First-principles data

Q: What does DFT (PBEsol) give for In2Sc2YN5 (space group C2/m, No. 12)?
A: The unit cell dimension a is 10.68 angstrom, the lattice constant b is 3.288 angstrom, the cell length c is 8.024 angstrom, the crystal density is 6.437 g/cm³ and the mean distance to the closest neighbouring atom is 2.263 angstrom.

Task: estimate the Tersoff (force field) result for Ge2Si3 (space group Imm2) (+0.5% uniaxial strain along [001]).
Answer: strain-induced change in total energy 0.172 meV atom⁻¹ and uniaxial stress (tension positive) 0.519 GPa

When Ta2MgO6 (P42/mnm) is measured, the optical gap is 4.28 eV (at an unstated temperature, from the absorption edge in transmission, on a single crystal).
Q: What does HSE06 hybrid DFT give for trirutile-type Ta2MgO6?
A: The calculated lowest direct band-gap energy E_dir is 4.405 eV.

Q: What does PBE+D3(BJ) give for VYSe4 (space group P3m1, No. 156) (with the lattice vectors of BiVSe4)?
A: The calculated energy gap is 0.00 eV.

Q: What does PBE0@PBE give for NbTaRb2O6 (space group Pm, No. 6)?
A: The calculated energy gap is 4.60 eV.

Task: estimate the PET-MAD-S 1.6 (machine-learned potential) result for Mo3WN4 (space group P-3m1, No. 164) (-0.75% uniaxial strain parallel to [0001]).
Answer: strain-induced change in total energy 0.854 meV atom⁻¹ and uniaxial stress (tension positive) -3.641 GPa

Task: estimate the HSE06 hybrid DFT result for a sheet of GeP (+1.5% biaxial strain in its plane).
Answer: conduction band minimum below the vacuum level 3.69 eV

Task: estimate the DFT (PBE) result for BaLiB3S6 (space group Cc, No. 9) (+2% (001) biaxial strain).
Answer: largest B–ligand distance in the first coordination shell 1.839 angstrom and lattice strain Δd/d0 of the (001) planes -2.261 %

Task: estimate the DFT (PBEsol) result for In3P2As (space group P3m1, No. 156).
Answer: volume per atom 26.3 A^3/atom

Task: estimate the HSE06@PBE result for B6N5P (space group Cm, No. 8) (+2% (010) biaxial strain).
Answer: calculated energy gap 2.12 eV

Task: estimate the r2SCAN meta-GGA result for zinc-blende AlAs (space group F-43m).
Answer: hole conductivity effective mass (directional harmonic mean) 0.268 m_e

Task: estimate the DFT (PBEsol) result for Fe3Y (space group R-3m, No. 166) (+2% (0001) biaxial strain).
Answer: volume per atom 14.6 A^3/atom

Q: What does MS2 give for half-Heusler MgLiAs (+0.75% uniaxial strain parallel to [001])?
A: The calculated lowest direct band-gap energy E_dir is 2.325 eV.

Task: estimate the DFT (PBE) result for CoMnSc (space group Imma, No. 74) (+3.38% shear deformation between [010] and [001]) (remark: not the ground state).
Answer: net spin moment 0.40 μB per atom

Q: What does DFT (PBE) give for VTiO4 (space group Cmmm, No. 65) (-2% uniaxial strain parallel to [010])?
A: The unit cell dimension a is 6.504 angstrom, the lattice constant b is 6.446 angstrom, the cell length c is 2.928 angstrom, the crystal density is 4.405 g/cm³, the mean distance to the closest neighbouring atom is 1.938 angstrom and the distance from titanium to the closest atom in its first coordination shell is 1.954 angstrom.

Q: What does DFT (PBEsol) give for Ti2CaBaO6 (space group Amm2, No. 38) (with the lattice vectors of BaSrTi2O6)?
A: The lowest optical phonon frequency at Γ (imaginary shown as negative) is 44.51 cm⁻¹, the ⟨ε∞⟩ is 5.989 and the mean long-wavelength refractive index is 2.447.